Computed values

rock-salt CdSe by r2SCAN meta-GGA -> V/N 23 Å^3/atom; vs lab value: CdSe (P63mc): volume = 28.05 Å³/atom (diffraction)
zinc-blende ZnSe [F-43m] by PET-OMat-S (machine-learned potential) -> longitudinal acoustic velocity (polycrystalline average) 4.273 km s⁻¹, polycrystalline transverse sound velocity 2.338 km s⁻¹, elastic Debye temperature θ_D 270.4 K; vs lab value: longitudinal speed of sound = 4.27 km/s (298 K), transverse speed of sound = 2.46 km/s, Debye temperature = 273 K (from elastic constants, from measured elastic constants)
Zr4SSe6Te [P3m1], +0.5% (0001) biaxial strain by DFT-LDA -> mean density of states in a window of roughly ±0.4 eV centred on E_F 0.176 states/eV per atom
AlGaAg2O4 [C2/m], pressure: 10 GPa by mBJ -> conduction-band effective mass 0.39 m0
SiGeO4 [P21] by r2SCAN meta-GGA -> V/N 15 Å^3/atom
TiTaN2 [P4/mmm], +2.4% (001) biaxial strain, out-of-plane dimension fixed by CHGNet 0.3.0 (machine-learned potential) (remark: without LO-TO splitting) -> top zone-centre optical mode 310 1/cm
IrCo2Cu2Al10 [P4mm] by PET-OMAD-S (machine-learned potential) -> V/N 16 Å^3/atom
Zn4MgS5 [I-4] by DFT-LDA -> computed direct gap E_g,dir 2.148 eV